With r²SCAN, we obtain for tetragonal AuCs<sub>5</sub>O<sub>2</sub>Se (P4/mmm, No. 123) a volume of 37.5 Å³/atom.
Calculations on trigonal B<sub>3</sub>As<sub>2</sub>Sb (P3m1, No. 156) (-0.75% biaxial strain in the (10-10) plane) with PET-OMat-S (machine-learned potential) yield a volume of 15.3 Å³/atom.
Calculations on CdI2-type SiS2 (P-3m1) (+1% uniaxial strain along [11-20]) with PET-OMAD-S+D3(BJ) (machine-learned potential) yield a volume of 16.8 Å³/atom. In experiments on unstrained SiS2 (I-42d), the volume is 21.34 Å³/atom (diffraction).
With r²SCAN, we obtain for hexagonal AlZn<sub>3</sub> (P6<sub>3</sub>/mmc, No. 194) a volume of 14.9 Å³/atom.
Calculations on tetragonal SnAg<sub>2</sub>Mg (P4/mmm, No. 123) with PET-OMAD-S (machine-learned potential) yield a volume of 18.9 Å³/atom.
With PBEsol, we obtain for hexagonal Zn<sub>4</sub>Cu<sub>2</sub>GeSi (P-6m2, No. 187) a volume of 14.5 Å³/atom.
With rev-vdW-DF2, we obtain for AlB3N4 (Cm) (-0.8% uniaxial strain along [100]) a volume of 8.5 Å³/atom.
Calculations on GaB3P3Sb (Cm) with PET-OMat-S (machine-learned potential) yield a volume of 15.4 Å³/atom.
With EAM (force field), we obtain for ZrAuAl (F-43m) (+2% biaxial strain in the (001) plane) a volume of 22.8 Å³/atom.
With r²SCAN, we obtain for hexagonal SnPd (P6<sub>3</sub>/mmc, No. 194) a volume of 20.1 Å³/atom. In experiments on SnPd (Pnma), the volume is 18.74 Å³/atom (diffraction).
Calculations on ZnTiF6 (Fm-3m) (-3% biaxial strain in the (001) plane) with r²SCAN yield a volume of 13.9 Å³/atom.
With HSE06, we obtain for MgScRhSn (F-43m) a volume of 18.5 Å³/atom.
Calculations on tetragonal ZrSc<sub>3</sub>Sb<sub>2</sub> (P-4m2, No. 115) with r²SCAN yield a volume of 23.2 Å³/atom.
Calculations on MoAlN2 (P3m1) with LAK yield a volume of 11.4 Å³/atom.
Calculations on Au3Cu (Pm-3m) (-1.5% uniaxial strain along [111]) with PBEsol yield a volume of 15.7 Å³/atom. Experiment gives unstrained Au3Cu (Pm-3m) a volume of 15.58 Å³/atom (diffraction).
Calculations on Y2InCu3O6 (C2/m) with r²SCAN yield a volume of 14.8 Å³/atom.